DFT results

| Formula | Space group | Case | expt. | Theory | Remark | Atomic volume [Å3/atom] |
|---|---|---|---|---|---|---|
| CsYS$_2$ | R3m, #160 | - | - | DFT (LDA) | - | 27.2 |
| In$_2$CuAu | Amm2, #38 | - | - | DFT-PBEsol | - | 19.3 |
| ordered Sn$_{1.5}$Si$_{1.5}$Pb | Amm2, #38 | - | - | HISS | - | 29.5 |
| HfAgSn2 | P4/mmm | - | - | rMS-RPBEl | - | 21.0 |
| SiSSe | C2/m | at 1 GPa | - | PET-OMat-S+D3(BJ) (machine-learned potential) | - | 23.9 |
| YNi$_3$Au$_2$ | P6/mmm, #191 | - | - | MACE-MPA-0 (machine-learned potential) | - | 16.5 |
| Cd3TiRh4 | P4/mmm | - | - | r²SCAN+D3(BJ)-ATM | - | 15.6 |
| Sc$_6$CoIr$_3$Sn$_2$ | I4mm, #107 | - | - | DFT-HSE06 | doubtful | 18.7 |
| ruthenium monosilicide (RuSi) | P4/nmm, #129 | - | - | DFT-PBEsol | - | 13.0 |
| ordered Ga$_{1.5}$Al$_{0.5}$NAs | Fmm2, #42 | - | - | DFT-r2SCAN | - | 16.2 |
| BaMg$_2$AgIn | I4mm, #107 | - | - | DFT-HSE06 | - | 28.9 |
| CsKAg$_2$ZrS$_4$ | P2, #3 | +2.4% equibiaxial strain in (010) | - | r²SCAN+D3(BJ)-ATM | - | 28.7 |
| ordered AlP$_{0.8}$As$_{0.2}$ | I$\bar{4}$, #82 | under 2 GPa pressure | - | DFT-PBEsol | - | 20.5 |
| MgHg$_2$SSe$_2$ | Cmc2$_1$, #36 | - | - | DFT-r2SCAN | - | 27.1 |
| TaInS$_2$ | P$\bar{6}$m2, #187 | under uniaxial strain of -1.2% in the [0001] direction | - | TM | - | 20.1 |
| TaPd$_2$ | Cmcm, #63 | - | TaPd2 (Immm): volume 15.36 Å³/atom (diffraction) | SevenNet-0 (machine-learned potential) | - | 16.1 |
| La2Ir3Ga | R-3m | - | - | DFT-PBEsol | - | 18.6 |
| Y$_3$Ru$_2$In | P4/mmm, #123 | +2% equibiaxial strain in (110) | - | BEEF-vdW | - | 22.8 |
| CuSb | Fm$\bar{3}$m, #225 | - | - | SCAN+rVV10 | - | 18.9 |
| YAgOTe | R$\bar{3}$m, #166 | - | - | MACE-MPA-0 (machine-learned potential) | - | 21.3 |
| Al$_3$W$_2$Mo | P2/m, #10 | - | - | DFT-r2SCAN | - | 15.4 |
| LiAgAl$_2$TeSe$_3$ | Cm, #8 | - | - | DFT-PBEsol | - | 24.6 |
| TiRuNiAl | P4mm, #99 | - | - | vdW-DF-cx | - | 13.3 |
| Heusler MgNi$_2$In | - | - | - | DFT-PBEsol | - | 14.2 |
| MoS3 | Imma | +1% biaxial strain in the (001) plane | - | r²SCAN+SOC | - | 19.4 |
| Mg$_2$Cd$_5$Te$_7$ | R3m, #160 | - | - | MACE-MPA-0+D3(BJ) (machine-learned potential) | - | 34.5 |
| BaAgAu$_2$Ga | I$\bar{4}$m2, #119 | - | - | PET-OMat-S (machine-learned potential) | - | 24.8 |
| thortveitite-type YPS | - | -1% equibiaxial strain in (001) | unstrained Y2Si2O7 (C2/m): volume 12.92 Å³/atom (280 K, diffraction) | MACE-MPA-0 (machine-learned potential) | - | 13.3 |
| ScRhPdCu | Pmmm, #47 | - | - | DFT-r2SCAN | - | 14.6 |
| In2AlGaPAs3 | Cm | - | - | DFT (LDA) | - | 24.1 |
| ordered Mg$_{0.2}$Zn$_{0.8}$S$_{0.6}$Se$_{0.4}$ | R3m, #160 | - | - | DFT-PBEsol | - | 21.1 |
| BiGaO$_3$ | Pcca, #54 | - | - | r²SCAN+D3(BJ)-ATM | - | 13.8 |